Computed values

Q: What does DFT-r2SCAN give for Ag2P2Se7 [C2/m, no. 12]?
A: The density is 4.739 g/cm³, the mean distance to the nearest neighbour is 2.293 Å, the lattice constant a is 9.704 Å, the lattice constant b is 10.57 Å, the lattice constant c is 6.188 Å and the β of the conventional cell is 113.5 °.

Q: What does DFT-r2SCAN give for GeBi2S4 [I-4m2, no. 119]?
A: The density is 5.970 g/cm³, the mean distance to the nearest neighbour is 2.745 Å, the lattice constant a is 5.591 Å, the lattice constant c is 11.01 Å and the mean distance from the S site to its first shell of neighbours is 2.786 Å.

Q: What does DFT-r2SCAN give for RuCo3Ni2 [Amm2]?
A: The density is 9.728 g/cm³, the mean distance to the nearest neighbour is 2.471 Å, the lattice constant a is 4.102 Å, the lattice constant b is 2.515 Å, the lattice constant c is 13.08 Å and the mean distance from the Ru site to its 12 nearest neighbours is 2.536 Å.

Q: What does DFT-r2SCAN give for TiRh7 [Fm-3m, no. 225] (+2% biaxial strain in the (110) plane)?
A: The density is 11.22 g/cm³, the mean distance to the nearest neighbour is 2.664 Å, the shortest distance from Ti to its first shell of neighbours is 2.664 Å, the longest distance from Ti to its first shell of neighbours is 2.747 Å and the strain normal to the (110) plane is -1.081 %.

Q: What does DFT-r2SCAN give for RuZn7 [Fm-3m, no. 225] (+2% uniaxial strain along [001])?
A: The density is 8.381 g/cm³, the mean distance to the nearest neighbour is 2.671 Å, the shortest distance from Ru to its first shell of neighbours is 2.671 Å, the longest distance from Ru to its first shell of neighbours is 2.707 Å and the mean transverse strain is -0.702 %.

Q: What does DFT-HSE06 give for RbMg4Bi3 [P4/mmm, no. 123]?
A: The density is 5.103 g/cm³, the mean distance to the nearest neighbour is 3.062 Å, the lattice constant a is 4.795 Å, the lattice constant c is 11.46 Å and the mean distance from the Bi site to its first shell of neighbours is 2.972 Å.

Q: What does DFT-PBEsol give for Lu2O2Cl5 [Cmmm]?
A: The density is 4.293 g/cm³, the mean distance to the nearest neighbour is 2.388 Å, the lattice constant a is 7.973 Å, the lattice constant b is 13.25 Å, the lattice constant c is 4.095 Å and the mean distance from the Lu site to its 2 nearest neighbours is 2.051 Å.

Q: What does DFT-r2SCAN give for In3B2P5 [R-3m, no. 166]?
A: The density is 4.391 g/cm³, the mean distance to the nearest neighbour is 2.418 Å, the lattice constant a is 3.321 Å, the lattice constant c is 61.87 Å and the mean distance from the B site to its 6 nearest neighbours is 2.620 Å.

Q: What does DFT-PBEsol give for UNiSb2 [P4/nmm, no. 129] (remark: not the ground state)?
A: The density is 10.90 g/cm³, the mean distance to the nearest neighbour is 2.793 Å, the lattice constant a is 4.298 Å, the lattice constant c is 8.911 Å and the mean distance from the Ni site to its 12 nearest neighbours is 2.862 Å.
In experiments on it, a = 4.322, c = 9.081 Å.

Q: What does DFT-r2SCAN give for LaCo2SiN [Cmcm]?
A: The density is 7.188 g/cm³, the mean distance to the nearest neighbour is 2.086 Å, the lattice constant a is 3.782 Å, the lattice constant b is 10.84 Å, the lattice constant c is 6.736 Å and the mean distance from the Co site to its first shell of neighbours is 1.817 Å.

Task: estimate the DFT-r2SCAN result for Ti3Ir2NiPb2Si [Amm2, no. 38].
Answer: density 11.08 g/cm³, mean distance to the nearest neighbour 2.521 Å, lattice constant a 3.445 Å, lattice constant b 12.67 Å, lattice constant c 7.064 Å and mean distance from the Pb site to its 12 nearest neighbours 3.043 Å

Q: What does DFT-r2SCAN give for ZrCo7 [Fm-3m, no. 225]?
A: The density is 8.643 g/cm³, the mean distance to the nearest neighbour is 2.577 Å, the lattice constant a is 7.288 Å and the mean distance from the Co site to its 12 nearest neighbours is 2.577 Å.